DFT results

## rhombohedral MgS2 in R-3m, no. 166
DFT-PBEsol results
atomic volume: 20.2 A^3/atom

## wurtzite CdTe in P6_3mc, no. 186, pressurized to 1 GPa
DFT-PBE results
atomic volume: 35.3 A^3/atom
lab value: CdTe (F-43m) at ambient pressure: volume 34.01 Å³/atom (diffraction)

## trigonal CdZrCSe in P3m1, no. 156, -2% uniaxial strain parallel to [0001]
DFT-PBE results
atomic volume: 22.8 A^3/atom

## Si3As4 in P31c, -2.4% biaxial strain in the (0001) plane
PET-MAD-S 1.6+D3(BJ) (machine-learned potential) results
atomic volume: 22.0 A^3/atom

## trigonal SnZnSeTe in P3m1, no. 156
PET-MAD-S 1.6 (machine-learned potential) results
atomic volume: 33.2 A^3/atom

## PtCuAl2 in P2/m, -1.5% biaxial strain in the (001) plane
MACE-MPA-0 (machine-learned potential) results
atomic volume: 14.1 A^3/atom

## rhombohedral Zn3GaAlO6 in R3m, no. 160, +3% uniaxial strain parallel to [0001]
SevenNet-0 (machine-learned potential) results
atomic volume: 11.4 A^3/atom

## orthorhombic In4Ga2PNAs4 in C222, no. 21
SevenNet-0 (machine-learned potential) results
atomic volume: 24.7 A^3/atom

## trigonal ordered CdS0.5Te0.5 in P3m1, no. 156
PET-OMat-S (machine-learned potential) results
atomic volume: 31.0 A^3/atom

## tetragonal ordered Cd1.5Mg0.5GeO3 in P4mm, no. 99
rVV10 results
atomic volume: 15.2 A^3/atom

## Ti2PtNiGe2 in P-4m2
DFT-PBEsol results
atomic volume: 16.0 A^3/atom

## half-Heusler HfNiSn
optB88-vdW results
atomic volume: 19.3 A^3/atom
lab value: volume 18.76 Å³/atom (diffraction)